## Cr3Si-type AlMo3
HSE06+D3 results
V/N: 14 Å3/atom

## weissbergite (TlSbS2)
rVV10 results
calculated band gap: 1.0 eV
lab value: band gap 1.56 eV (300 K, indirect, reflectivity)

## ottemannite Sn2S3 (space group Pnma)
HSE06, corrected for spin-orbit coupling results
formation energy: -0.4 eV atom⁻¹
lab value: formation enthalpy -63 kcal/mol (298 K)

## BaCuTeF (space group P4/nmm)
r²SCAN0 results
calculated lowest direct bandgap: 2.87 eV
lab value: band gap 2.3 eV

## helvite (Mn4Be3Si3O12S)
r²SCAN+rVV10 results
isotropic shear modulus: 45.1 GPa
Young's modulus (isotropic average): 121 GPa
effective isotropic Poisson ratio: 0.339
c11: 171 GPa
c12: 102 GPa
c13: 102 GPa

## Ga2CaO4 (space group Pna21, No. 33)
r²SCAN+rVV10 results
cohesive energy per atom: 5.31 eV atom⁻¹

## Sr2Bi2O5 (space group Pnma), on the r2SCAN structure
DFT-HSE06 results
calculated band gap: 3.2 eV

## zinc blende HgTe
DFT-HSE06 results
calculated band gap: 0.0 eV
lab value: band gap 0.0 eV (zincblende, 298 K, zero-gap, direct)

## alpha-Zr (space group P63/mmc, No. 194)
B3LYP results
lattice parameter along the a axis: 3.274 Å
unit-cell edge length c: 5.182 Å
lab value: a = 3.231, c = 5.148 Å

## tetragonal Mn2Sb (space group P4/nmm, No. 129)
optB86b-vdW results
V/N: 16 Å3/atom
lab value: volume 18.17 Å³/atom (diffraction)

## FeOCl (space group Pmmn, No. 59)
DFT-HSE06 results
formation energy: -1.5 eV atom⁻¹
lab value: formation enthalpy -99.1 kcal/mol, or -1.43 eV/atom (298 K)

## rock salt KI
RPBE results
transverse optical phonon frequency at the Γ point: 71.4 1/cm
lab value: zone-centre TO phonon 100.8 cm⁻¹ (NaCl structure, hyper-Raman)

## MnTbO3 (space group Pnma, No. 62)
r²SCAN+U results
remark: 4f moments left out
μ_spin(Mn): 3.34 μ_B
lab value: ordered moment 3.95 μB (for Mn, the largest moment in an elliptical cycloid, at 12 K, by neutron diffraction, on a powder)

## Mn3B4 (space group Immm)
RPBE results
μ_spin(Mn): 1.80 μ_B
lab value: ordered moment 0.44 μB (orthorhombic, for Mn, 4.2 K, Mn II site)

## SnF4 (space group I4/mmm, No. 139)
DFT-PBE results
calculated band gap: 3.3 eV

## hcp Y (space group P63/mmc)
revTPSS results
V/N: 32 Å3/atom
lab value: volume 33.79 Å³/atom (diffraction)